First-principles data

crystal, space group, case, functional, remark, result, expt.
scheelite strontium tungstate, -, -, PBE+D3, the highest of several in any direction, wavenumber of the LO mode at the zone centre 880 1/cm, -
BaFe2Se3, Pnma, -, HSE06+D3, -, spin magnetic moment of Fe 3.38 Bohr magnetons, "ordered moment = 2.8 μB (orthorhombic Pnma, powder, for Fe, neutron scattering)"
half-Heusler CoHfSb, -, -, r²SCAN, -, atomic volume 18.2 Å³ per atom, -
B2 ruthenium aluminide, -, -, rVV10, -, bulk modulus 199 GPa, "bulk modulus = 208 GPa (polycrystal, experimental column of Table 8)"
Bi4Ge3O12, I-43d, -, optB88-vdW, -, bulk modulus 58 GPa, -
beta-iron monoboride, -, -, r2SCANh, -, isotropic shear modulus 161 GPa; E_iso 371 GPa; orientation-averaged Poisson's ratio 0.156; single-crystal elastic constant C11 341 GPa; single-crystal elastic constant C12 85.7 GPa; single-crystal elastic constant C13 95.1 GPa, "Young's modulus = 343 GPa (298 K), Poisson's ratio = 0.15"
alpha-strontium phosphate, "R3̄m, rhombohedral", -, revPBE+D3, -, isotropic shear modulus 45.5 GPa; E_iso 116 GPa; orientation-averaged Poisson's ratio 0.279; single-crystal elastic constant C11 146 GPa; single-crystal elastic constant C12 58.8 GPa; single-crystal elastic constant C13 48.6 GPa, -
andradite garnet Ca₃Fe₂O₁₂Si₃, -, -, GGA-PBEsol, in its own antiferromagnetic order, net magnetic moment μ 0.00 Bohr magnetons per atom, -
chalcopyrite CdSnAs2, I-42d, -, revPBE, -, atomic volume 30.2 Å³ per atom, -
orthorhombic potassium sulfate, -, -, r²SCAN, the highest polar mode's, transverse optical phonon frequency at the Γ point 1150 1/cm, -
CeClO₄W, "Pc, monoclinic", on the r2SCAN+U structure, HSE, -, theoretical direct gap Eg^dir 2.89 eV, -
B₆LaNi₁₂, "Cmc2₁, orthorhombic", -, HSEsol, -, unit-cell parameter a 9.436 angstrom; cell parameter along the b axis 7.280 angstrom; cell length c 10.895 angstrom, "a = 9.598, b = 7.414, c = 11.075 Å (diffraction, on the paper's own axes)"